At the GW (G₀W₀@r2SCAN) level, ordered In₀.₈Al₀.₂P [R3m, rhombohedral] shows a computed Eg of 1.75 eV. Measurements on In0.8Al0.2P (P63mc) find a band gap of 1.8 eV (nanostructure, 300 K, broad cathodoluminescence peak assigned to the shell). According to evGW0@PBEsol, chalcopyrite GaP₀.₅As₀.₅ has a computed Eg of 2.02 eV. In experiments on GaP0.5As0.5 (alloy, F-43m), the band gap is 2.05 eV. At the PBEsol level, ZrTaRh₂ [P4/mmm, tetragonal] shows an elastic constant C13 of 183.3 GPa, an elastic constant C33 of 313.9 GPa, an elastic constant C44 of 66.11 GPa, a νH of 0.384, a vL (polycrystal) of 4.571 km/s and a transverse sound velocity vt of the polycrystalline aggregate of 1.986 km/s. At the MACE-MPA-0 (machine-learned potential) level, Sc₂VAlN [P4/mmm, tetragonal] shows a formation energy from the elements of -0.96 eV per atom.